DFT results

compound & symmetry & case & method & calculated band gap [eV] & observed \\
\hline
MgAu$_3$ & Pm$\bar{3}$m, #221 & - & LDA & 0.0 & - \\
4H-germanium & P6$_3$/mmc, #194 & -3% biaxial strain in the (0001) plane & rSCAN & 0.2 & - \\
TiSiC2 & P3m1 & -1.5% biaxial strain in the (0001) plane & PBEsol & 1.0 & - \\
CoPtCu & P3m1, #156 & +1.6% biaxial strain in the (0001) plane, other dimensions held & PBEsol & 0.0 & - \\
alpha-trisilicon tetranitride & P31c, #159 & +1% biaxial strain in the (0001) plane & HSE06@PBE & 5.9 & unstrained Si3N4 (P31c): optical gap = 5.6 eV (powder, diffuse reflectance edge) \\
Al$_4$PAs$_3$ & Pmm2, #25 & -2.4% biaxial strain in the (001) plane, other dimensions held & r2SCANh & 2.0 & - \\
CaSrTi2O6 & P4/mmm & at 3 GPa & r2SCAN & 2.3 & - \\
Ge$_3$Si$_3$N$_8$ & R3, #146 & - & HSE06@PBE & 4.3 & - \\
lithium metagallate & Pna2$_1$, #33 & -1.5% uniaxial strain along [010], other dimensions held & PBEsol & 3.3 & unstrained LiGaO2 (Pna21): band gap = 5.6 eV (powder, optical band gap) \\
In$_4$ScAlN$_6$ & P3m1, #156 & at 10 GPa & HSE06 & 1.9 & - \\
stannic sulfide & Fd$\bar{3}$m, #227 & - & LDA & 1.0 & SnS2 (2H polytype, hexagonal layered, P-3m1): band gap = 2.48 eV (single crystal, 0 K, FTIR optical absorption) \\
Ga$_5$AlP$_6$ & Cm, #8 & - & PBEsol & 1.3 & - \\
GaBP$_2$ & P$\bar{4}$m2, #115 & - & GW (G0W0@PBE) & 1.2 & - \\
BaCaHfZrO6 & I-4 & - & LDA & 3.8 & - \\
Ti$_2$Mo$_2$CN & Imm2, #44 & -1.6% biaxial strain in the (100) plane & PBEsol & 0.0 & - \\
AgLaTa$_2$O$_7$ & P4/mmm, #123 & - & HSE06@PBE & 3.3 & - \\
Zn$_2$STe & P$\bar{4}$m2, #115 & -3% biaxial strain in the (001) plane, other dimensions held & HSE06@PBE & 1.8 & unstrained ZnS0.5Te0.5 (alloy): band gap = 2.36 eV \\
Au$_4$HfS$_4$ & I$\bar{4}$2m, #121 & - & r2SCAN & 0.0 & - \\
In4Se3S & P3m1 & - & LDA & 0.3 & - \\
Sn2MgO3 & Cmm2 & - & PBE+D3(BJ) & 0.6 & - \\
BiSbTe3 & - & sheet & HSEsol & 1.1 & - \\
GeSnS$_2$Se$_2$ & P3m1, #156 & - & rev-vdW-DF2 & 0.0 & - \\
La$_3$YO$_6$ & P3m1, #156 & +0.5% biaxial strain in the (0001) plane & HSEsol & 5.4 & - \\
Li2TaNbO6 & R-3 & - & HSE06@PBE & 4.7 & - \\
HfSnO$_4$ & Cmmm, #65 & - & LAK & 3.3 & - \\
barium titanium oxide & Amm2, #38 & - & GW (G0W0@PBE) & 4.0 & BaTiO3 (perovskite): band gap = 3.2 eV (approximate, undoped) \\
lithium indium double tungstate & C2/c, #15 & +1.5% shear strain between [100] and [010] & HSE06@PBE & 4.9 & - \\
RbInS$_2$ & I4/mcm, #140 & - & HSE06@PBE & 3.2 & - \\
Cd$_3$BeS$_3$Se & R3m, #160 & +3% shear strain between [1-100] and [11-20] & HSE06@PBE & 2.3 & - \\
InCuO & Aem2, #39 & -1.5% uniaxial strain along [100], other dimensions held & r2SCAN & 0.0 & - \\
AlCu & P4/mmm, #123 & - & BLYP & 0.0 & AlCu (C2/m): band gap = 0 eV (metallic, no gap) \\
L11 CoPt & - & -4.5% uniaxial strain along [0001] & revTPSS & 0.0 & unstrained CoPt (phase not stated): band gap = 0 eV (metallic, no gap) \\